Computed values

Calculations on orthorhombic TlNbS₃ (Pnma) with r2SCAN+rVV10 yield a mass per unit volume of 5.71 g/cc, an energy relative to the most stable decomposition products of 1 meV atom⁻¹ and an atomization energy per atom of 4.59 eV atom⁻¹.
With r2SCAN+rVV10, we obtain for DyLuS3 (R32) a mass per unit volume of 5.93 g/cc and an energy relative to the most stable decomposition products of 30 meV atom⁻¹.
Calculations on ZnMoO4 (P3121) with r2SCAN+D4 yield a ΔHf of -1.96 eV atom⁻¹. As measured, ZnMoO4 (P-1) has a formation enthalpy of -1139.7 kJ/mol.
With DFT-r2SCAN, we obtain for ZrNiGa (P63/mmc) a bulk modulus B0 of 143 GPa.
Calculations on tetragonal Sr₂Be(CN)₂ (I4/mmm) with DFT-r2SCAN yield a volume per atom of 16.4 Å³/atom.
Calculations on tetragonal Ag₃Hg₂In₃Te₈ (P4̄) with r2SCAN+rVV10 yield a volume per atom of 33.8 Å³/atom.
Calculations on rhombohedral MgCN₂ (magnesium cyanamide) (R3̄m) with DFT-HSE06 yield a calculated band-gap energy of 5.15 eV.
Calculations on hexagonal CsAu (cesium auride) (P6₃/mmc) with DFT-PBE yield a volume per atom of 52.9 Å³/atom. As measured, CsAu (Pm-3m) has a volume of 38.60 Å³/atom (293 K, diffraction).
With DFT-PBE, we obtain for orthorhombic SrMgSiS₄ (Ama2) a net spin moment of 0.00 μB per atom.
Calculations on CoAl2Si (P42/mnm) with DFT-PBE yield a ΔHf of -0.29 eV atom⁻¹.
Calculations on orthorhombic Cu₂GaAlSe₄ (P222₁) with r2SCAN+rVV10 yield a ΔHf of -0.65 eV atom⁻¹.
With DFT-r2SCAN, we obtain for orthorhombic AgNO₃ (silver(I) nitrate) (Ama2) a volume per atom of 13.2 Å³/atom. As measured, AgNO3 (Pbca) has a volume of 12.97 Å³/atom (diffraction).
With DFT-PBEsol, we obtain for monoclinic Li₈Bi₂O₇ (Cm) a volume per atom of 11.9 Å³/atom.
Calculations on rhombohedral Hg₂Ni₃F₁₂ (R3̄) with r2SCAN+U yield a maximum magnetic moment on an individual atom of 1.74 μ_B, a net magnetization of 0.00 T and an energy by which FM order is favored over the best competing order of -1 meV per magnetic atom.
With r2SCAN+rVV10, we obtain for orthorhombic CoGeTe (Pbca) a mass per unit volume of 8.18 g/cc, an energy relative to the most stable decomposition products of 7 meV atom⁻¹ and an atomization energy per atom of 4.01 eV atom⁻¹.
Calculations on triclinic Tl₃Bi₂Mn₂Cl₁₃ (P1) with DFT-r2SCAN yield a mass per unit volume of 4.33 g/cc, an energy relative to the most stable decomposition products of 35 meV atom⁻¹ and an atomization energy per atom of 3.01 eV atom⁻¹.
With DFT-r2SCAN, we obtain for tetragonal V₂MnSi₂ (P4/mbm) a net spin moment of 0.00 μB per atom.
Calculations on orthorhombic Sc₆Ru₂Al (Immm) with DFT-r2SCAN yield a ΔHf of -0.42 eV atom⁻¹.
With DFT-HSE06, we obtain for BaS2O7 (Cc) a ΔHf of -1.84 eV atom⁻¹.
Calculations on orthorhombic Ag₂NiFeF₇ (Imma) with r2SCAN+U yield a maximum magnetic moment on an individual atom of 4.06 μ_B, a net magnetization of 0.24 T and an energy by which FM order is favored over the best competing order of -42 meV per magnetic atom. In experiments on it, the saturation moment per atom is 0.191 μB (spontaneous moment, extrapolated to 0 K, magnetisation).
With DFT-HSE06, we obtain for orthorhombic LiMnPd₂O₄ (Cccm) a calculated band-gap energy of 2.92 eV.
With DFT-PBE, we obtain for A15 Mo₃Ga a bulk modulus B0 of 229 GPa.
With r2SCAN+D4, we obtain for monoclinic H₂SiO (P2₁/m) a volume per atom of 12.7 Å³/atom.
With DFT-PBE, we obtain for Hf5V2O13 (C2/m) a net spin moment of 0.00 μB per atom.